Simulation summary

SevenNet-l3i5 (machine-learned potential) predicts that Zr4Te3Se (I4mm) has a volume of 26.4 Å³ per atom. rVV10 predicts that Mg3La3AlGa2Si3 (C2) has a density of states within about 0.4 eV of the Fermi level of 0.400 states/eV per atom. rev-vdW-DF2 predicts that K2InBiI6 (R3) has a calculated band gap of 1.43 eV. PBEsol gives FeSi (Pm-3m) (remark: without LO-TO splitting) a highest zone-center phonon of 331 cm⁻¹. Experimentally, FeSi (cubic B20, P213) has a highest zone-centre phonon of 436 cm⁻¹ (Raman scattering). HSE06 gives RbKSb2S4 (C2) (biaxially strained by +1.6% in the (001) plane, cell otherwise fixed) (remark: without LO-TO splitting) a highest zone-center phonon of 350 cm⁻¹. r2SCAN+SOC predicts that SrMgLa2 (Pmm2) (fixed CaMgLa2 cell) has a density of states within about 0.2 eV of the Fermi level of 1.049 states/eV per atom and a mean Fermi velocity of 2.893 10⁵ m/s. r2SCAN predicts that Sr5OSe4 (I4/mmm) (at 1 GPa) has a calculated band gap of 2.28 eV. PET-OMAD-S+D3(BJ) (machine-learned potential) predicts that GeS2 (Ibam) (fixed SiS2 cell) (remark: without LO-TO splitting) has a highest zone-center phonon of 460 cm⁻¹.